| formula | space group | system | theory | remark | result | experiment |
|---|---|---|---|---|---|---|
| Be2YN2Cl | P-6m2, No. 187 | +0.8% (0001) biaxial strain | DFT (LDA) | - | calculated direct band gap 1.630 eV | - |
| CuSb2GaS5 | P3m1 | - | PBE+D3(BJ) | - | E_f -0.4 eV per atom | - |
| Ga2NP | P3m1, No. 156 | - | DFT (LDA) | - | V/N 15 A^3/atom | - |
| rocksalt MgO | - | - | DFT-PBEsol | - | V/N 9 A^3/atom | volume 9.35 Å³/atom (300 K, diffraction) |
| Cd5S2Se2Te | I-4m2 | -4.5% uniaxial strain along [001] | Stillinger-Weber (force field) | - | V/N 27 A^3/atom | - |
| 6H-perovskite NaBa3Ru2O9 | - | - | WC | not the ground state | highest spin moment of any atom 0.001 μB | - |
| ordered Ge0.5Si0.5O2 | Cc, No. 9 | - | DFT-PBE | - | V/N 16 A^3/atom | - |
| 1T-SnSe2 | P-3m1, No. 164 | 2 GPa | DFT (LDA) | - | lowest optical-branch frequency at the BZ center (negative for an imaginary mode) 139.5 cm⁻¹ | - |
| CuPt-ordered InP0.5As0.5 | - | +2% (0001) biaxial strain | GW (G₀W₀@PBE) | doubtful: the step to a band edge, which was taken from another method's bands, may not hold here | calculated bandgap energy 0.0 eV | - |
| ferroelectric orthorhombic HfO2 | - | +1.2% (001) biaxial strain | DFT-PBEsol | - | lattice parameter a 5.267 Å; cell parameter along the b axis 5.058 Å; unit-cell edge length c 4.984 Å; mass per unit volume 10.53 g/cm3; mean nearest-neighbor separation 2.063 Å; min. Hf–1NN distance 2.037 Å | unstrained HfO2 (phase not stated): density 10.2 g/cm³ |
| SrGaAl2Si | P-3m1 | +1% uniaxial strain along [1-100] | PET-MAD-S 1.6 (machine-learned potential) | - | V/N 23 A^3/atom | - |
| ordered Hf0.5Zr0.5N | P4/mmm, No. 123 | - | BLYP | without LO-TO splitting | highest-frequency Γ mode without LO–TO splitting 475 cm⁻¹ | - |
| RuCo2PdSi8 | P2/m, No. 10 | - | DFT-PBEsol | - | calculated bandgap energy 0.0 eV | - |
| Pb2Ga | I4/mmm | - | SCAN | doubtful: it includes the strain energy of another functional's geometry | E_f 0.1 eV per atom | - |
| Ca2ScNbO6 | P4/mmm, No. 123 | - | MACE-MPA-0+D3(BJ) (machine-learned potential) | without LO-TO splitting | highest-frequency Γ mode without LO–TO splitting 821 cm⁻¹ | - |
| Fe4Co5Pt | Cmmm, No. 65 | +1% strain applied along the [001] axis | DFT (LDA) | - | electronic density of states near the Fermi level (within about 0.2 eV) 1.047 states/eV per atom; electron spin polarization in an energy window around EF -63.38 %; highest spin moment of any atom 2.613 μB | - |
| Si3GeN4SeO | P1, No. 1 | +0.75% (100) biaxial strain | CHGNet 0.3.0+D3(BJ) (machine-learned potential) | - | energy relative to the unstrained structure 0.793 meV/atom; average in-plane normal stress (+ tensile, − compressive) 1.373 GPa | - |
| LaSb2FeO6 | R3 | - | HSE03 | - | highest spin moment of any atom 4.176 μB | - |
| SiC | P63/mmc, No. 194 | - | PET-MAD-S 1.6 (machine-learned potential) | - | total-energy difference E − E_R3m 887.1 meV/atom | - |
| ScInN2 | P2/m | - | DFT-r2SCAN | - | reciprocal of the direction-averaged inverse hole effective mass 0.504 m₀ | - |
| Sc2RuFeO6 | R3 | - | DFT-r2SCAN | - | mass per unit volume 5.164 g/cm3; mean nearest-neighbor separation 2.015 Å; lattice parameter a 5.208 Å; unit-cell edge length c 14.08 Å; average Sc-site bond length (6 nearest neighbors) 2.124 Å | - |
| ordered Sn0.5Ge0.5S2 | P2/m, No. 10 | shear strain of +6.75% between the [010] and [001] directions | PBE+D3(BJ) | - | calculated direct band gap 0.943 eV | - |
| MgCdZn2O4 | P3m1, No. 156 | (11-20) biaxial strain, ε∥ = +2%, ε⊥ = 0 | MACE-MPA-0 (machine-learned potential) | - | energy relative to the unstrained structure 8.092 meV/atom; average in-plane normal stress (+ tensile, − compressive) 4.648 GPa | - |
| Mn2GaAl2Ge | P4mm, No. 99 | +1.6% (001) biaxial strain | DFT (LDA) | - | total magnetic moment per atom 0.7 μB per atom | - |
| Na2TaSbO6 | Fm-3m, No. 225 | 12 GPa | rev-vdW-DF2 | - | calculated direct band gap 3.603 eV | - |
| BPO4 | P1, No. 1 | (001) biaxial strain, ε∥ = -3%, ε⊥ = 0 | HSE06@PBE | - | calculated bandgap energy 7.8 eV | - |
| KI | Fm-3m, No. 225 | - | DFT-PBEsol | - | lattice parameter a 7.006 Å; mass per unit volume 3.207 g/cm3; mean nearest-neighbor separation 3.503 Å | a = 7.066 Å, density 3.12 g/cm³ (293 to 298 K) |
| Ge2SiN4 | R3m, No. 160 | - | DFT-r2SCAN | - | me* 0.37 m₀ | - |
| rhombohedral SbI3 | - | - | DFT (LDA) | - | calculated bandgap energy 1.9 eV | band gap 2.1 eV (single crystal, 295 K, optical absorption) |
| Sr2CuWO6 | Fm-3m, No. 225 | - | DFT-PBEsol | - | electronic density of states near the Fermi level (within about 0.2 eV) 0.194 states/eV per atom; electron spin polarization in an energy window around EF -90.43 %; highest spin moment of any atom 0.633 μB | Sr2CuWO6 (I4/m): ordered moment 0.57 μB (for Cu, at 3 K, by neutron diffraction, on a powder) |
| TiSiO4 | Fmmm, No. 69 | - | rigid-ion Morse (force field) | - | bulk elastic modulus 98 GPa | - |
| Sr2AlTaO6 | P4/mmm, No. 123 | +0.75% (110) biaxial strain | DFT-r2SCAN | - | energy relative to the unstrained structure 1.382 meV/atom; average in-plane normal stress (+ tensile, − compressive) 2.705 GPa | - |